When a neutral O interstitial in LaIrSbO6 in P312 (27-atom cell, from the pure elements) is calculated with r²SCAN+D3(BJ), the formation energy is 0.79 eV. When Cr12Ir3Rh in Fm-3 is calculated with PBEsol+DMFT, the largest lasting moment of a d shell in the paramagnet is 0.486 μB, the largest instantaneous moment of a d shell is 2.066 μB and the mass enhancement of the quasiparticles is 1.453. When a neutral platinum antisite on the cobalt site (PtCo) (next to 2 Co and 10 Pt) in Co<sub>3</sub>Pt<sub>13</sub> in Amm2 (32-atom cell) is calculated with DFT (r2SCAN), the density of states within about 0.4 eV of the Fermi level is 1.102 states/eV per atom, the spin polarisation near the Fermi level is -28.58 %, the net spin moment of the cell is 20.97 μB and the largest spin moment on one atom is 2.366 μB. We ran DFT (r2SCAN) on zinc incorporated on the nickel sublattice (ZnNi) (next to 6 Co and 6 Ni) in Co<sub>3</sub>Ni<sub>3</sub>Cu<sub>4</sub> in P3m1 (16.7% Zn) and found that its lattice constant a is 2.492 Å, its lattice constant c is 20.57 Å, its mean distance from the doped site to its 12 nearest neighbours is 2.546 Å and its change in volume per atom is 1.323 %. When aluminum incorporated on the silicon sublattice (AlSi) (site 2 of 2) in W<sub>2</sub>TiSi<sub>2</sub>C<sub>5</sub> in P3m1 (1 in 8) is calculated with TM, the density of states within about 0.4 eV of the Fermi level is 0.375 states/eV per atom. When PtNiAl<sub>3</sub> in P3m1 is calculated with SevenNet-l3i5 (machine-learned potential), the volume is 15.0 Å³/atom. We ran B1WC on Pb<sub>2</sub>Ca<sub>2</sub>SbBiS in I4mm and found that its computed band gap is 1.16 eV. When a neutral Ru-on-Ta antisite in TaRu5Al4 in P4/mmm (40-atom cell) is calculated with hybrid DFT (HSE06), the density of states within about 0.4 eV of the Fermi level is 0.463 states/eV per atom. When a 2D sheet of TiMo<sub>2</sub>S<sub>3</sub>Se<sub>3</sub> in Cm (1 layer) is calculated with r²SCAN+rVV10, the computed band gap is 0.41 eV. We ran DFT (LDA) on Tl<sub>2</sub>ZnF<sub>4</sub> in I4/mmm and found that its volume is 15.8 Å³/atom. When Pt<sub>2</sub>Si<sub>3</sub> in P6<sub>3</sub>/mmc is calculated with hybrid DFT (HSE06), the density of states within about 0.4 eV of the Fermi level is 0.214 states/eV per atom. We ran hybrid DFT (HSE06) on CaRhN(110) in P4/mmm (12.6 Å film) (remark: doubtful: it includes the strain energy of another functional's geometry) and found that its surface energy is 0.77 J/m2. When Lu2O3 (I213) is measured, the volume is 13.94 Å³/atom (diffraction). When A-type Lu2O3 in P-3m1 is calculated with r²SCAN+D4, the volume is 12.6 Å³/atom. When Sc<sub>3</sub>Sb<sub>2</sub>Te in C2/c is calculated with DFT (r2SCAN), the volume is 25.6 Å³/atom. We ran SCAN+rVV10 on Ga<sub>6</sub>Sn(101) in P4/nbm (9.4 Å film) and found that its density of states within about 0.2 eV of the Fermi level is 0.409 states/eV per atom. We ran B1WC on ordered Rb<sub>0.5</sub>K<sub>0.5</sub>NaSe in P4mm and found that its computed band gap is 2.93 eV. When VMnFeGa in F-43m is calculated with PET-OMat-S (machine-learned potential), the volume is 12.0 Å³/atom. When BaSbO<sub>2</sub>Cl(100) in Cmcm (5.8 Å film) is calculated with EV93, the ionization potential is 5.66 eV. When Ti substituting for Al (site 3 of 5) in InAl5Sb6 in Pm (1 in 10) is calculated with N12-SX, the computed widest gap near the Fermi level is 1.178 eV, the computed gap between filled and empty levels is 1.178 eV, the net spin moment of the cell is 1 μB and the largest spin moment on one atom is 0.859 μB. When the (10-10) surface of W3Mo3Al2 in R32 (10.1 Å film) is calculated with HISS (remark: doubtful: it includes the strain energy of another functional's geometry), the surface energy is 3.43 J/m2. We ran DFT-PBEsol on Hf substituting for Zr (site 1 of 2) in ZrCuGa in P-6m2 (1 in 12) and found that its density of states within about 0.4 eV of the Fermi level is 0.476 states/eV per atom. We ran DFT-PBEsol on ordered K<sub>0.2</sub>Na<sub>0.8</sub>I in Immm and found that its bulk modulus is 16 GPa. We ran DFT (r2SCAN) on the (100) surface of Pt2Ni in I4/mmm (6.8 Å film) and found that its surface energy is 2.21 J/m2. When Cs<sub>5</sub>F<sub>4</sub>Cl in C2/m is calculated with hybrid DFT (HSE06), the lattice constant a is 14.60 Å, the lattice constant b is 4.390 Å, the lattice constant c is 11.05 Å, the density is 4.160 g/cm³, the mean distance to the nearest neighbour is 3.027 Å and the β of the conventional cell is 118.9 °. When ScRhSi<sub>3</sub>(100) in Cmmm (7.8 Å film) is calculated with DFT (r2SCAN), the work function is 4.64 eV. When a 2D sheet of Hf<sub>3</sub>S<sub>4</sub>Te<sub>2</sub> in C2/m (1 layer) is calculated with SG4, the density of states within about 0.2 eV of the Fermi level is 0.161 states/eV per atom. We ran r²SCAN-L on MgHfAgZn in F-43m (remark: doubtful) and found that its density of states within about 0.4 eV of the Fermi level is 0.384 states/eV per atom. When CrPd<sub>3</sub>Au(110) in C2/c (8.6 Å film) is calculated with PET-OMat-S (machine-learned potential) (remark: not the ground state), the surface energy is 1.48 J/m2. When Ag<sub>2</sub>AlF<sub>5</sub>(010) in Immm (14.0 Å film) is calculated with DFT-PBEsol, the surface energy is 0.57 J/m2. When Bi substituting for Pt in Pt2Al3 in P-3m1 (1 in 12) is calculated with DFT-PBEsol, the substitution energy is 5.11 eV. We ran DFT (r2SCAN) on Sc4Au2AgGa in R-3m and found that its lattice constant a is 4.784 Å, its lattice constant c is 23.46 Å, its density is 8.049 g/cm³, its mean distance to the nearest neighbour is 2.913 Å and its shortest distance between two atoms is 2.905 Å. We ran DFT (r2SCAN) on AlTaNbW<sub>5</sub> in Pm and found that its transverse speed of sound in a polycrystal is 2.587 km/s and its elastic Debye temperature is 340.5 K.